GW (G0W0 from PBE) run on WMoO6, sheet, +1.6% biaxial strain in its plane finished: computed energy gap = 3.9 eV
PET-OMat-S (machine-learned potential) run on famatinite-type In3GaAs4 (space group I-42m), +3% uniaxial strain along [001], other dimensions held finished: elastic strain energy = 5.918 meV/atom, tension-positive uniaxial stress = 2.203 GPa
r2SCAN run on MgGeAs2 (space group I-42d) finished: median optical transition energy = 4.015 eV
r2SCAN run on rhombohedral AlLaO3 finished: lattice parameter a = 5.364 Å, c-axis lattice parameter = 13.10 Å, calculated density = 6.530 g cm⁻³, avg. NN distance rNN = 2.025 Å [expt.: a = 3.791 Å (rhombohedral perovskite, pseudocubic cell), density 6.532 g/cm³ (perovskite, from unit-cell volume)]
rev-vdW-DF2 run on hexagonal VS2 (space group #186) finished: D(E) averaged from about 0.2 eV below to about 0.2 eV above EF = 0.733 states/eV per atom
r2SCAN run on monoclinic VHfTa2C3 (space group #8) finished: heat of formation = -0.8 eV per atom
r2SCAN+D3(BJ) run on V8O15 (space group P-1), +1.5% uniaxial strain along [010] finished: magnetic moment = 0.4 μB per atom
PBEsol run on orthorhombic AgNiF4 (space group #65) finished: magnetic moment = 0.2 μB per atom
r2SCAN run on rhombohedral Zr3PO (space group #146), R3 ordered phase, 62% dissimilar pairs finished: D(E) averaged from about 0.4 eV below to about 0.4 eV above EF = 0.490 states/eV per atom, relative energy taking the R-3 atomic ordering with 25% unlike-species pairs as zero = 35.03 meV/atom
PBEsol run on Ca2Au2AsSb (space group P3m1) finished: heat of formation = -0.8 eV per atom
HSE06 run on cubic TiHfYKO6 (space group #216) finished: computed direct band gap = 3.806 eV, harmonic mean of the directional hole effective masses = 1.141 m_e
r2SCAN run on orthorhombic SnCdAg2Se4 (space group #40) finished: calculated density = 5.590 g cm⁻³, avg. NN distance rNN = 2.577 Å, lattice parameter a = 8.870 Å, unit-cell parameter b = 8.552 Å, c-axis lattice parameter = 11.95 Å [expt.: SnCdAg2Se4 (orthorhombic, Cmc21): density 5.821 g/cm³ (calculated from X-ray lattice parameters)]
HSE06 run on monoclinic Ga2SrBaF10 (space group #5) finished: lattice parameter a = 9.439 Å, unit-cell parameter b = 6.832 Å, c-axis lattice parameter = 7.957 Å, calculated density = 3.948 g cm⁻³, avg. NN distance rNN = 1.972 Å, interaxial angle β in the conventional cell = 114.6 °
SCAN+rVV10 run on WHfSSe2Te (space group P3m1) finished: D(E) averaged from about 0.4 eV below to about 0.4 eV above EF = 0.261 states/eV per atom
HSE06 run on triclinic ZnNa2Br2I2 (space group #1) finished: electron band mass = 0.38 m_e
r2SCAN+D3(BJ) run on tetragonal YOBr (space group #129) finished: volume = 20 Å^3/atom
r2SCAN run on tetragonal Au2In3P5 (space group #123) (remark: doubtful) finished: RI at 589 nm = 2.498, extinction coefficient κ (λ = 193 nm) = 2.203
HSE06 run on orthorhombic SnCdCu2S4 (space group #25) (remark: doubtful: it includes the strain energy of another functional's geometry) finished: heat of formation = -0.5 eV per atom
PET-OMat-S (machine-learned potential) run on tetragonal Pb8S3Se4Te (space group #123) (remark: without LO-TO splitting) finished: maximum zone-center phonon frequency (no LO-TO splitting) = 199 cm⁻¹
r2SCAN run on cubic Fe2MnSi (space group #225) finished: D(E) averaged from about 0.4 eV below to about 0.4 eV above EF = 0.732 states/eV per atom, spin polarisation in the vicinity of the Fermi level = 93.87 %, max. atomic spin moment ms = 2.880 μB
r2SCAN run on triclinic V2CuO6 (space group #2) (remark: doubtful: it includes the strain energy of another functional's geometry) finished: heat of formation = -2.1 eV per atom
PET-OMat-S (machine-learned potential) run on trigonal Ga2B2As3Sb (space group #156) finished: volume = 20 Å^3/atom
r2SCAN+D3(BJ) run on monoclinic C4H11NO2 (space group #14), pressure: 1.5 GPa (remark: without LO-TO splitting) finished: maximum zone-center phonon frequency (no LO-TO splitting) = 3506 cm⁻¹
TASK run on MgAu2SnSe4 (space group I-4) finished: computed direct band gap = 0.217 eV
HSE06 run on MnFe5Tl4 (space group P4/mmm) (remark: doubtful: the cell isn't fully relaxed) finished: magnetic moment = 2.0 μB per atom
r2SCAN run on rhombohedral Sr2AsCl (space group #166) finished: C13 = 18.48 GPa, C33 = 40.62 GPa, C44 = 18.45 GPa, νH = 0.242, vL (polycrystal) = 3.871 km s⁻¹, transverse sound velocity vt of the polycrystalline aggregate = 2.257 km s⁻¹
LDA run on Ta2PdNi3Al2 (space group P3m1), on the lattice of Zr2PdNi3Al2 (remark: doubtful: the average over energy may be far from the value at the Fermi level itself, and can even change the other way) finished: D(E) averaged from about 0.2 eV below to about 0.2 eV above EF = 0.653 states/eV per atom
r2SCAN run on tetragonal SnS3 (space group #129) finished: heat of formation = 0.1 eV per atom
sX-LDA run on RhBiSe (space group P213), +1% biaxial strain in the (111) plane finished: computed direct band gap = 0.811 eV
vdW-DF-cx run on trigonal Ti2NbSSe5 (space group #156), (0001) in-plane biaxial strain of +1% finished: D(E) averaged from about 0.2 eV below to about 0.2 eV above EF = 0.462 states/eV per atom
PBEsol run on monoclinic Fe2YLaCGe2 (space group #8) finished: D(E) averaged from about 0.2 eV below to about 0.2 eV above EF = 0.532 states/eV per atom
r2SCAN+D3(BJ) run on C6H10Cl4N4Pt (space group P-1) finished: volume = 12 Å^3/atom [expt.: volume 12.15 Å³/atom (293 K, diffraction)]